Computed values

crystal & space group & case & experiment & functional & bulk modulus K [GPa] \\
\hline
TiHfCN & P4/mmm, tetragonal & - & - & GGA-PBEsol & 277 \\
rock salt NaCl & - & - & bulk modulus 24 GPa (300 K) & GGA-PBEsol & 26 \\
InScAl2N4 & I-4 & - & - & PET-MAD-S 1.6 (machine-learned potential) & 171 \\
AlSb & F-43m, cubic & (001) biaxial strain, ε = +4.5% & unstrained AlSb (zincblende, F-43m): bulk modulus 58 GPa & GGA-PBEsol & 44 \\
Cu & Fm-3m & - & bulk modulus 140 GPa (fcc) & r²SCAN & 163 \\
KH & Fm-3m & - & bulk modulus 15.6 GPa (powder, high-pressure X-ray diffraction) & GGA-PBEsol & 15 \\
rock-salt ScS & Fm-3m & at 2.5 GPa & - & GGA-PBEsol & 121 \\
ScAl2N3 & I-4m2, tetragonal & - & - & GGA-PBEsol & 179 \\